formula  space group  case  experimental value  theory  result
trigonal BaGaSiH  P3m1, no. 156  -  volume 21.11 Å³/atom (diffraction)  r²SCAN+rVV10  mean atomic volume 20.5 Å³ per atom
Ga2ZrTiSe2  P4mm  (001) surface  -  r²SCAN+rVV10  specific surface energy 0.55 J m-2